Computed values

- NaTl-type ZnLi [Fd-3m]: r2SCAN meta-GGA electronic density of states near the Fermi level (within about 0.2 eV) 0.293 states/eV per atom, Fermi velocity averaged over the Fermi surface 10.61 10⁵ m/s
- indium nitride (InN) [F-43m], uniaxial strain ε = -2% along [111]: PET-OMat-S (machine-learned potential) strain energy Es 3.968 meV per atom, σ_uniaxial (tensile > 0) -3.899 GPa
- ZnSnO2 [P4mm], at 2 gigapascals: mBJ electron band mass 0.52 mₑ
- RuTiBa2O6 [P4/mmm]: SevenNet-l3i5 (machine-learned potential) Voigt–Reuss–Hill shear modulus 82.24 GPa, Young's modulus (Voigt–Reuss–Hill average) 209.9 GPa, total-energy difference E − E_Fm-3m 19.71 meV per atom, isotropic Poisson ratio (VRH) 0.276, vL (polycrystal) 6.388 km s⁻¹, polycrystalline shear wave velocity 3.553 km s⁻¹
- cubic hafnium oxide: DFT (PBE) (remark: doubtful: it includes the strain energy of another functional's geometry) heat of formation -3.54 eV atom⁻¹; vs observed: HfO2 (phase not stated): formation enthalpy = -271 kcal/mol (298 K)
- Na2TaNbO6 [P4/mmm]: DFT-LDA lattice parameter along the a axis 3.915 Å, unit-cell parameter c 7.830 Å, mass density 5.755 g/cm3, average nearest-neighbor distance 2.117 Å, d_min(O–first shell) 1.956 Å, longest O bond length in the first coordination shell 1.959 Å
- LuLaMgS4 [I4mm]: vdW-DF-C09 electron band mass 0.68 mₑ
- rock-salt CdS [Fm-3m]: DFT-LDA heat of formation -0.61 eV atom⁻¹; vs observed: CdS (α, wurtzite, P63mc): formation enthalpy = -34.5 kcal/mol (298 K)
- Cu2PH [P-6m2], at 6 GPa: AM05 volume 12.9 Å^3/atom
- tantalum nitride (TaN) [I41md]: DFT (PBEsol) electron band mass 0.45 mₑ
- ordered Na0.5Li0.5AlO2 [Pc], biaxially strained by +2% in the (100) plane: DFT (PBE) (remark: doubtful) directionally averaged hole effective mass (harmonic mean) 2.745 mₑ
- NbPbO3 [Pm-3m], keeping the CaNbO3 lattice: r2SCAN meta-GGA electronic density of states near the Fermi level (within about 0.2 eV) 0.348 states/eV per atom
- ScLaCoO4 [I4mm]: DFT (PBEsol) volume 11.4 Å^3/atom
- L12 Ir3Ta [Pm-3m], biaxially strained by +1.5% in the (001) plane: r2SCAN meta-GGA electronic density of states near the Fermi level (within about 0.2 eV) 0.327 states/eV per atom, Fermi velocity averaged over the Fermi surface 6.444 10⁵ m/s, strain energy Es 12.21 meV per atom, half-trace of the in-plane stress tensor (compression negative) 8.573 GPa
- Zn2CdO3 [Cm]: MACE-MPA-0 (machine-learned potential) volume 13.8 Å^3/atom
- Sn2CuSbBr8 [P4mm], keeping the CuSn2SbCl8 lattice: rev-vdW-DF2 average nearest-neighbor distance 2.769 Å, d_avg (Br site to first-shell neighbours) 2.811 Å
- Li2MnO2F [Cc]: HSEsol calculated band gap Eg 1.96 eV
- NiCaSi2O6 [C2/c], uniaxial strain ε = +2% along [001]: DFT (PBE) lattice parameter along the a axis 9.898 Å, b 8.959 Å, unit-cell parameter c 5.402 Å, mass density 3.647 g/cm3, average nearest-neighbor distance 1.746 Å, d_min(Si–first shell) 1.608 Å; vs observed: NiCaSi2O6 (C2/c): a = 9.734, b = 8.891, c = 5.228 Å (single crystal, single-crystal X-ray diffraction, on the paper's own axes)
- ordered Zr0.25Ti0.75Si2 [Amm2]: PET-MAD-S 1.6 (machine-learned potential) heat of formation -0.56 eV atom⁻¹
- TiGeO4 [F-43m]: r2SCAN meta-GGA (remark: doubtful) electron band mass 6.21 mₑ
- lithium iridate (Li2IrO3) [C2/m]: DFT (PBE) magnetization M 0.16 μB per atom
- ordered PtZr0.5Ti0.5S4, free-standing 2D crystal: DFT (PBE) (remark: doubtful) electron band mass 0.51 mₑ
- MnCuSb [I-4m2], biaxially strained by -1% in the (001) plane: DFT (PBE) lattice parameter along the a axis 4.278 Å, unit-cell parameter c 6.132 Å, mass density 7.110 g/cm3, average nearest-neighbor distance 2.632 Å, d_min(Sb–first shell) 2.632 Å, longest Sb bond length in the first coordination shell 2.632 Å
- ZrNbSr2O6 [P4/mmm]: SevenNet-0 (machine-learned potential) (remark: without LO-TO splitting) highest-frequency Γ mode without LO–TO splitting 670 cm-1
- ordered In0.75Ga0.25N [P3m1]: HSE06 hybrid DFT calculated minimum direct band gap 1.006 eV
- AlCoRuNb [P4mm], biaxially strained by -1.6% in the (001) plane: SevenNet-0 (machine-learned potential) (remark: doubtful: it relaxed to a cell whose proportions differ from the given one's by over 8%; without LO-TO splitting) highest-frequency Γ mode without LO–TO splitting 317 cm-1
- ordered FeS0.5Se0.5 [P-6m2]: DFT (PBE) lowest zone-centre optic mode frequency (negative when imaginary) 112.2 cm-1
- NbTiGe2Si2 [C2]: DFT (PBE) average of the 10 shortest interatomic distances from the Nb site 2.761 Å
- beryllium aluminate (BeAl2O4) [Pnma]: DFT (PBE) calculated minimum direct band gap 6.112 eV; vs observed: band gap = 9.0 eV (approximate value)
- MoO3, sheet: HSE06@PBE ionization energy 9.58 eV
- Ni3ZnO4 [R-3m], biaxially strained by +2% in the (0001) plane: PET-OMat-S (machine-learned potential) volume 9.9 Å^3/atom
- HfSi4C3Ge2 [P3m1]: MACE-MPA-0 (machine-learned potential) (remark: without LO-TO splitting) highest-frequency Γ mode without LO–TO splitting 795 cm-1